Simulation summary

Calculations on trigonal NaSnAs (sodium tin arsenide) (P3m1, no. 156) with r2SCAN meta-GGA yield a lattice parameter a of 4.015 Å, a unit-cell edge length c of 5.916 Å, a calculated density of 4.356 g/cm^3 and a mean NN distance of 2.804 Å.

Calculations on rhombohedral Sb2ScAlO6 (R3m, no. 160) with r2SCAN meta-GGA yield a lattice parameter a of 5.612 Å, a unit-cell edge length c of 14.33 Å, a calculated density of 5.246 g/cm^3, a mean NN distance of 1.955 Å, a shortest Sc nearest-neighbour distance of 1.999 Å and a longest center-to-vertex distance in the Sc coordination polyhedron of 2.251 Å.

Calculations on 3C-SiC (F-43m) (+4.5% biaxial strain in the (111) plane) with r2SCAN meta-GGA yield a lattice parameter a of 4.477 Å, a calculated density of 2.973 g/cm^3, a mean NN distance of 1.890 Å, a shortest Si nearest-neighbour distance of 1.890 Å, a longest center-to-vertex distance in the Si coordination polyhedron of 1.955 Å and a relative change in the (111) interplanar spacing of -0.756 %. When unstrained SiC (cubic, F-43m) is measured, a = 4.348 Å. When unstrained SiC (β, zincblende, F-43m) is measured, the density is 3.217 g/cm³ (x-ray).

Calculations on tetragonal Pd-Cu-In compound Pd2CuIn (P4/mmm, no. 123) with r2SCAN meta-GGA yield a lattice parameter a of 4.056 Å, a unit-cell edge length c of 3.707 Å, a calculated density of 10.65 g/cm^3 and a mean NN distance of 2.747 Å.

With r²SCAN+rVV10, we obtain for Sn2ZnO2Cl2 (C2/m) a lattice parameter a of 11.71 Å, a cell length b of 3.558 Å, a unit-cell edge length c of 7.838 Å, a calculated density of 4.992 g/cm^3, a mean NN distance of 2.202 Å and an interaxial angle β in the conventional cell of 124.3 °.

With r2SCAN meta-GGA, we obtain for Ba3Lu4O9 (R3) a lattice parameter a of 5.999 Å, a unit-cell edge length c of 24.87 Å, a calculated density of 8.072 g/cm^3, a mean NN distance of 2.270 Å, a shortest Ba nearest-neighbour distance of 2.689 Å and a longest center-to-vertex distance in the Ba coordination polyhedron of 2.761 Å. In the lab, it shows a = 6.03, c = 24.753 Å (diffraction).

With r2SCAN meta-GGA, we obtain for cubic K2LiGaF6 (potassium lithium gallium fluoride) (Fm-3m, no. 225) a lattice parameter a of 7.925 Å, a calculated density of 3.588 g/cm^3 and a mean NN distance of 2.097 Å. As measured, K2LiGaF6 (Fm-3m) has a = 7.97 Å (powder X-ray diffraction).

With HSE06 hybrid DFT, we obtain for cubic CsKHgTe (cesium potassium mercury telluride) (F-43m, no. 216) a lattice parameter a of 8.764 Å, a calculated density of 4.936 g/cm^3 and a mean NN distance of 3.795 Å.

With r2SCAN meta-GGA, we obtain for Ba2MgInZn2Ga4 (C222) (-1.5% biaxial strain in the (001) plane) a lattice parameter a of 6.374 Å, a cell length b of 11.13 Å, a unit-cell edge length c of 6.550 Å, a calculated density of 5.886 g/cm^3, a mean NN distance of 2.807 Å and a shortest Ba nearest-neighbour distance of 3.425 Å.

With GGA-PBEsol, we obtain for tetragonal Cd3SnTe4 (cadmium tin telluride) (I-42m, no. 121) a lattice parameter a of 6.656 Å, a unit-cell edge length c of 13.27 Å, a calculated density of 5.458 g/cm^3 and a mean NN distance of 2.849 Å.

With r2SCAN meta-GGA, we obtain for rhombohedral FrPtF6 (francium platinum fluoride) (R-3m, no. 166) ((0001) in-plane biaxial strain of +1%) (remark: doubtful: two programs disagree under PBEsol) a lattice parameter a of 5.827 Å, a unit-cell edge length c of 15.69 Å and a relative change in the (0001) interplanar spacing of -1.005 %.

With r2SCAN meta-GGA, we obtain for NaH3N3C3O3Cl (R3m) (-0.75% biaxial strain in the (0001) plane) a lattice parameter a of 8.000 Å, a unit-cell edge length c of 10.14 Å, a calculated density of 1.663 g/cm^3, a mean NN distance of 1.280 Å, a shortest N nearest-neighbour distance of 1.028 Å and a longest center-to-vertex distance in the N coordination polyhedron of 1.028 Å.